We ran DFT (LDA) on aluminum antimonide (AlSb) (#166) (at 2 GPa) and found that its density of states within about 0.2 eV of the Fermi energy is 0.522 states/eV per atom and its average band velocity magnitude at E_F is 13.34 10⁵ m/s.

We ran DFT-r2SCAN on Ge1 Hf1 O8 Si2 (#47) (at 20 GPa) and found that its volume per atom is 9 Å3/atom.

When Mo1 Nb1 O8 V2 (#65) (+0.8% uniaxial strain along [001]) is calculated with DFT-PBEsol, the magnetization M is 0.3 Bohr magnetons per atom.

We ran PET-MAD-S 1.6 (machine-learned potential) on B1 In1 N8 Y6 (#12) and found that its incompressibility is 108 GPa.

When In2GaSe3 (P-3m1) is calculated with DFT-r2SCAN, the density of states within about 0.2 eV of the Fermi energy is 0.370 states/eV per atom.

When Ge3 Ni1 Pd5 (#38) (-2.4% biaxial strain in the (001) plane) is calculated with DFT-r2SCAN, the volume per atom is 14 Å3/atom.

We ran PBE+D3(BJ) on monoclinic indium monoselenide and found that its lowest ω_opt(Γ) (< 0 if imaginary) is 51.65 cm⁻¹.

We ran MACE-MPA-0 (machine-learned potential) on HfTiN2 (P3m1) (-1% uniaxial strain along [1-100]) and found that its E(ε) − E(0) is 1.187 meV/atom and its σ_uniaxial (tensile > 0) is -3.568 GPa.

We ran HSE06@PBE on Al1 Br4 Rb1 (#14) and found that its calculated VBM–CBM gap is 3.9 eV.

When α′-Ag3In is calculated with DFT-PBEsol, the lowest ω_opt(Γ) (< 0 if imaginary) is 97.64 cm⁻¹.

We ran PBE+D3(BJ) on Al1 Au1 Cl4 (#12) (at 1 GPa) and found that its calculated VBM–CBM gap is 1.5 eV.

When Ag2Mn2Ge2O7 (Ama2) is calculated with PBE+U, the calculated lowest unoccupied minus highest occupied band energy on the Brillouin-zone sampling grid (can exceed the band gap, 0 if smaller than 0.1 eV) is 0.83 eV.

When Ge1 O8 Si2 Zr1 (#82) (-0.75% biaxial strain in the (001) plane) is calculated with DFT-PBEsol, the E(ε) − E(0) is 1.589 meV/atom and the average in-plane stress (tensile positive) is -3.419 GPa.

We ran LAK on cobalt aluminide (CoAl) (#166) (-2% biaxial strain in the (0001) plane) and found that its magnetization M is 0.7 Bohr magnetons per atom.

When As3 In4 P1 (#160) is calculated with PET-OMat-S (machine-learned potential), the volume per atom is 29 Å3/atom.

When TaW (Cmmm) (-3.6% biaxial strain in the (100) plane) is calculated with DFT-PBEsol, the a-axis length is 3.329 Å, the unit-cell edge length b is 4.408 Å, the c lattice constant is 4.346 Å, the density is 19.00 g/cm³, the average nearest-neighbor distance is 2.737 Å and the shortest bond length from Ta to its first coordination sphere is 2.737 Å.

We ran DFT-PBE on Fe1 Ni2 Pt1 (#25) (-4.5% biaxial strain in the (001) plane, other dimensions held) and found that its magnetization M is 1.1 Bohr magnetons per atom.

We ran WC on Al1 As2 Ga1 (#123) and found that its density of states within about 0.2 eV of the Fermi energy is 0.501 states/eV per atom and its average band velocity magnitude at E_F is 6.771 10⁵ m/s.

We ran DFT-r2SCAN on Nb3 P4 Ta1 (#25) (-1.2% biaxial strain in the (010) plane) and found that its distance from Ta to its farthest first-shell neighbor is 2.532 Å and its out-of-plane strain ε_⊥ for the (010) orientation is 0.961 %.

When Hg1 S2 Se2 Zn3 (#25) is calculated with PET-MAD-S 1.6+D3(BJ) (machine-learned potential) (remark: without LO-TO splitting), the highest-frequency Γ mode without LO–TO splitting is 305 cm⁻¹.

When O8 Si1 Sn6 (#186) (-2.4% biaxial strain in the (0001) plane) is calculated with DFT-PBEsol (remark: doubtful), the hole conductivity effective mass (directional harmonic mean) is 1.038 mₑ.

We ran DFT-PBEsol on a freestanding sheet of Hf1 Nb1 S4 (-1% biaxial strain in its plane) and found that its average nearest-neighbor distance is 2.471 Å, its vertical distance between the top and bottom atoms is 3.044 Å, its shortest bond length from Nb to its first coordination sphere is 2.461 Å and its distance from Nb to its farthest first-shell neighbor is 2.470 Å.

In experiments on Si (Fd-3m), the volume is 20.02 Å³/atom (300 K, diffraction). When silicon clathrate VIII is calculated with Stillinger-Weber (force field), the volume per atom is 23 Å3/atom.

We ran SevenNet-l3i5 (machine-learned potential) on Hf1 N3 Nb1 Zr1 (#107) (-0.8% biaxial strain in the (001) plane) and found that its E(ε) − E(0) is 2.532 meV/atom and its average in-plane stress (tensile positive) is -4.421 GPa.